| Crystal | Symmetry | System | Functional | Remark | Result | measured |
|---|---|---|---|---|---|---|
| CrRu | Pm3̄m | - | PET-OMat-S (machine-learned potential) | - | Hill-averaged shear modulus G_H 49.36 GPa; E_Hill 132.9 GPa; stiffness matrix element C11 149.2 GPa; stiffness matrix element C12 140.7 GPa; stiffness matrix element C44 144.8 GPa; VRH Poisson's ratio 0.346 | - |
| TaMo₁₅ | Pm3̄m | +1.5% biaxial strain in the (001) plane | r2SCAN+SOC | - | density of states within about 0.4 eV of the Fermi energy 0.570 states/eV per atom | - |
| CdInSbTe | R3m | - | SevenNet-0+D3(BJ) (machine-learned potential) | - | mean atomic volume 35.1 Å³/atom | - |
| β-zirconium nitride bromide | - | - | r2SCAN+rVV10 | - | mean atomic volume 18.7 Å³/atom | ZrNBr (Pmmn): volume = 21.37 Å³/atom (diffraction) |
| Zr5S4 | I4/m | +1.5% biaxial strain in the (001) plane, other dimensions held | DFT-PBEsol | - | density of states within about 0.2 eV of the Fermi energy 0.745 states/eV per atom; energy relative to the unstrained structure 5.687 meV/atom; average in-plane normal stress (+ tensile, − compressive) 2.970 GPa | - |
| BaLiBi | P6₃/mmc | - | MACE-MPA-0 (machine-learned potential) | - | B_0 26 GPa | - |
| MgZnPbTiO₆ | R3 | - | r2SCAN+rVV10 | - | computed smallest direct gap 2.296 eV | - |
| PdIn | Pm-3m | +3.6% biaxial strain in the (110) plane | DFT-HSE06 | doubtful | mean magnitude of the group velocity on the Fermi surface 13.48 10⁵ m/s | - |
| Ti₃Cu₄ | I4/mmm | +2.4% biaxial strain in the (001) plane | DFT-r2SCAN | - | relative change in the (001) interplanar spacing -2.055 % | - |
| rock-salt sodium chloride | Fm3̄m | - | DFT (LDA) | - | mean atomic volume 20.4 Å³/atom | volume = 22.43 Å³/atom (diffraction) |
| Hf₂VRu | P4/mmm | - | MACE-MPA-0 (machine-learned potential) | not the ground state | Hill-averaged shear modulus G_H 64.41 GPa; E_Hill 168.2 GPa; stiffness matrix element C11 254.3 GPa; stiffness matrix element C12 83.27 GPa; stiffness matrix element C13 91.93 GPa; stiffness matrix element C33 257.2 GPa | - |
| ordered NiTe₀.₅Se₁.₅ | R3̄m | - | r2SCAN+D3(BJ) | - | mean atomic volume 20.1 Å³/atom | - |
| Cs₂AgAuTe₂ | P6̄m2 | - | HSE12 | - | mean atomic volume 37.4 Å³/atom | - |
| BaLaFeTaO₆ | I4̄ | -2.4% uniaxial strain along [100] | DFT (LDA) | - | net spin moment 0.40 Bohr magnetons per atom | - |
| Y3Pd4As4 | Immm | - | DFT-r2SCAN | - | mean atomic volume 19.5 Å³/atom | - |
| Fe₅Co₂Ni | I4/mmm | - | PET-OMat-S (machine-learned potential) | - | stiffness matrix element C44 118.4 GPa; VRH Poisson's ratio 0.315; longitudinal sound velocity v_l (polycrystalline) 5.676 km/s; aggregate shear-wave velocity V_S 2.948 km/s; θ_D from the mean sound velocity 434.9 K | - |
| Ge4Se5S | C2/m | - | DFT (LDA) | - | density of states within about 0.2 eV of the Fermi energy 0.327 states/eV per atom | - |
| SrBi₂SnO₆ | R3 | -2.4% biaxial strain in the (10-10) plane | DFT-HSE06 | - | lattice parameter c 14.89 Å; density 7.217 g/cm3; mean distance to the closest neighbouring atom 2.107 Å; shortest Bi nearest-neighbour distance 2.084 Å; longest Bi bond length in the first coordination shell 3.125 Å; relative change in the (101̄0) interplanar spacing 9.970 % | - |
| neon | P6₃/mmc | - | rVV10 | doubtful: two programs disagree under rVV10 | mean atomic volume 18.5 Å³/atom | - |
| Na₂HgSnS₂Te₂ | Fmm2 | +0.5% uniaxial strain along [001] | DFT-HSE06 | - | mean atomic volume 32.5 Å³/atom | - |
| Ta₄Zr | I4/m | - | EAM (force field) | - | lowest zone-centre optic mode frequency (negative when imaginary) 96.99 cm⁻¹ | - |
| Te₂SeSO₈ | Cm | -0.5% uniaxial strain along [010] | G0W0+BSE | - | E_b^exc of the direct-exciton ground state 0.515 eV; lowest optically allowed excitonic transition energy 4.419 eV; RI at 589 nm (incl. excitons) 2.210 | - |
| Al₂Si₂O₇ | Fd3̄m | on the lattice of Sc2Si2O7 | optB88-vdW | - | computed band-gap energy 2.88 eV | - |
| AlVO₃ | C2/m | spins up-up-down | DFT (LDA) | - | net spin moment 0.12 Bohr magnetons per atom | - |
| Ti₂TaAl | P4/mmm | - | r2SCAN+SOC | - | density of states within about 0.2 eV of the Fermi energy 0.992 states/eV per atom; mean magnitude of the group velocity on the Fermi surface 3.382 10⁵ m/s | - |
| germanium diselenide | I4̄2d | +0.8% biaxial strain in the (001) plane | GW (G₀W₀@HSE06) | - | computed band-gap energy 3.33 eV | unstrained GeSe2 (amorphous): optical gap = 2.2 eV (optical absorption) |
| V₂ZrPd₄Ge₂Si₂ | Immm | on the lattice of Hf2ZrPd4Ge2Si2 | DFT-PBEsol | - | mean distance to the closest neighbouring atom 2.433 Å; average of the 13 shortest interatomic distances from the V site 2.941 Å | - |
| TaPt₃Se₆Te₂ | P3m1 | - | DFT (LDA) | - | density of states within about 0.4 eV of the Fermi energy 0.445 states/eV per atom | - |
| Ti₂Ir₃Ru₃ | P3̄m1 | - | MACE-MPA-0 (machine-learned potential) | - | Hill-averaged shear modulus G_H 98.70 GPa; E_Hill 263.4 GPa; stiffness matrix element C11 434.8 GPa; stiffness matrix element C12 211.0 GPa; stiffness matrix element C13 171.3 GPa; stiffness matrix element C33 416.8 GPa | - |
| orthorhombic-I zirconium dioxide | Pbca | +1.5% shear strain between [010] and [001] | rigid-ion Morse (force field) | - | energy relative to the unstrained structure 1.266 meV/atom; shear stress 2.381 GPa | - |
| Al₆NP₄As | P3m1 | - | optB86b-vdW | - | absorption edge at α = 10 μm⁻¹ 3.295 eV; reflectance at 589 nm 27.95 %; refractive index n (λ = 589 nm) 3.237; extinction coefficient k at 589 nm 0.133; refractive index n (λ = 193 nm) 1.558; extinction coefficient k at 193 nm 2.695 | - |
| NaSrSb | P63/mmc | +1% uniaxial strain along [1-100], other dimensions held | DFT (LDA) | - | energy relative to the unstrained structure 0.479 meV/atom; axial stress under uniaxial loading (tensile positive) 0.499 GPa | - |